DFT results

With HSE06 hybrid DFT, we obtain for rock salt lithium chloride in Fm-3m a calculated Eg (direct) of 7.947 eV. As measured, it has a band gap of 9.5 eV (rock-salt, approximate). With DFT (PBEsol), we obtain for KO₃Br in R3m a calculated Eg (direct) of 3.511 eV. With DFT-LDA, we obtain for boron nitride in Fmm2 (-1% biaxial strain parallel to (010)) a calculated Eg (direct) of 4.526 eV. Experimentally, BN (hexagonal (h-BN), P63/mmc) has a smallest direct gap of 6.4 eV (film, 300 K, photocurrent spectroscopy). Calculations on Mg2Si in Fm-3m (-0.75% biaxial strain in the (001) plane) with DFT (PBEsol) (remark: doubtful: the gap is so narrow that the bands may be crossed or inverted) yield a calculated Eg (direct) of 1.934 eV. Experiment gives unstrained Mg2Si (Fm-3m) a smallest direct gap of 2.17 eV (roughly, at 77 K, by reflectivity). With HSE06@PBE, we obtain for zinc silicon nitride in R3m a calculated Eg (direct) of 2.222 eV. With SCAN, we obtain for cadmium(II) telluride (+1% biaxial strain parallel to (001)) a calculated Eg (direct) of 0.941 eV. When unstrained CdTe (F-43m) is measured, the band gap is 1.4 eV (298 K, direct). Calculations on boron monoarsenide in F-43m (at the lattice parameters of BP) with DFT (PBEsol) yield a calculated Eg (direct) of 3.472 eV. Experiment gives unstrained BAs (zinc blende, F-43m) a smallest direct gap of 4.12 eV (300 K, spectroscopic ellipsometry). Calculations on zinc blende aluminium phosphide in F-43m (+2% [111] uniaxial strain, lateral dimensions fixed) with RPBE yield a calculated Eg (direct) of 2.836 eV. When unstrained AlP (zincblende, F-43m) is measured, the smallest direct gap is 3.63 eV (at zone centre, extrapolated to 0 K). Calculations on CaZn2P2 in P-3m1 (-3% uniaxial strain along [0001]) with r2SCAN meta-GGA yield a calculated Eg (direct) of 1.175 eV. With GW (G0W0 from PBE), we obtain for hexagonal Na3Sb in P63/mmc (+2% biaxial strain in the (0001) plane, other dimensions held) a calculated Eg (direct) of 0.846 eV. When Na3Sb (hexagonal, P63/mmc) is measured, the band gap is 1.1 eV (n-type photocathode). With HSE06@PBE, we obtain for lithium carbodiimide in I4/mmm (+2% [001] uniaxial strain, lateral dimensions fixed) a calculated Eg (direct) of 4.843 eV. Calculations on zinc-blende InP in F-43m with PBE+D3(BJ) yield a calculated Eg (direct) of 0.624 eV. Experiment gives it a band gap of 1.3 eV (sphalerite). Calculations on NaCl-type strontium sulphide (+3.6% [111] uniaxial strain, lateral dimensions fixed) with HSE06@PBE yield a calculated Eg (direct) of 3.995 eV. In experiments on unstrained SrS (NaCl type, Fm-3m), the smallest direct gap is 4.83 eV (single crystal, 2 K, direct gap at X point). Calculations on zinc blende beryllium selenide (at 12 gigapascals) with HSE06@PBE yield a calculated Eg (direct) of 5.997 eV. In the lab, BeSe (zincblende, F-43m) at ambient pressure shows a smallest direct gap of 5.5 eV (direct gap at zone centre). Calculations on the yttrium scandium indium nitride YSc₂InN₄ in Cmmm with PBE0 yield a calculated Eg (direct) of 2.537 eV. Calculations on the calcium magnesium arsenide CaMg₂As₂ in P-3m1 with LAK yield a calculated Eg (direct) of 2.746 eV. With DFT (PBEsol), we obtain for the scandium gold oxide ScAuO₂ in P6₃/mmc (at the lattice parameters of ScAgO₂) a calculated Eg (direct) of 1.901 eV. Calculations on ordered Ge₀.₅Si₀.₅C in P-6m2 with r2SCAN+D3(BJ) yield a calculated Eg (direct) of 1.933 eV. With HSE06@PBE, we obtain for MgZnO2 in P4/mmm (+1.2% biaxial strain in the (001) plane) a calculated Eg (direct) of 4.430 eV. Measurements on MgZnO2 (alloy, P63mc) find a band gap of 4.5 eV (film). Calculations on fluorite-type strontium difluoride with DFT (PBE) yield a calculated Eg (direct) of 6.851 eV. With HSE06@PBE, we obtain for ordered In₀.₅Ga₀.₅N in R-3m (-3% biaxial strain parallel to (0001)) a calculated Eg (direct) of 1.984 eV. In the lab, In0.5Ga0.5N (alloy, wurtzite, P63mc) shows a band gap of 1.75 eV (film, 295 K, optical absorption). With HSE06@PBE, we obtain for half-Heusler HfPtGe in F-43m (+2% biaxial strain parallel to (110)) a calculated Eg (direct) of 1.501 eV. Calculations on zinc blende Si₀.₅Ge₀.₅ in F-43m (+0.5% biaxial strain parallel to (001)) with HSE06 hybrid DFT yield a calculated Eg (direct) of 2.521 eV. With GW (G0W0 from PBE), we obtain for wurtzite ZnO in P63mc (+2.25% biaxial strain in the (0001) plane) a calculated Eg (direct) of 1.854 eV. Experiment gives unstrained ZnO (hexagonal, P63mc) a band gap of 3.3 eV. Calculations on ZrPtGe in F-43m (at 12 GPa) with GW (G0W0 from PBEsol) yield a calculated Eg (direct) of 2.489 eV. With DFT (PBEsol), we obtain for B₂PSb in R3m (+3% [0001] uniaxial strain, lateral dimensions fixed) a calculated Eg (direct) of 1.526 eV. With r2SCAN+D3(BJ), we obtain for CdCl2-type cadmium(II) bromide (+4.5% [11-20] uniaxial strain, lateral dimensions fixed) a calculated Eg (direct) of 3.352 eV. As measured, unstrained CdBr2 (R-3m) has a band gap of 4.5 eV. With HSE06@PBE, we obtain for wurtzite MgSe in P63mc a calculated Eg (direct) of 3.565 eV. Experiment gives MgSe (zinc blende, F-43m) a band gap of 4.05 eV (300 K). With HSE06@PBE, we obtain for rock salt caesium fluoride a calculated Eg (direct) of 7.727 eV. Calculations on ordered AlP₀.₂₅Sb₀.₇₅ in R3m with r2SCAN+rVV10 yield a calculated Eg (direct) of 0.627 eV. Calculations on antifluorite disodium selenide with HSE06 hybrid DFT yield a calculated Eg (direct) of 3.021 eV. Calculations on T2-MgAl2C2 in P-3m1 (+2% uniaxial strain along [11-20], other dimensions held) with HSE03 yield a calculated Eg (direct) of 3.559 eV.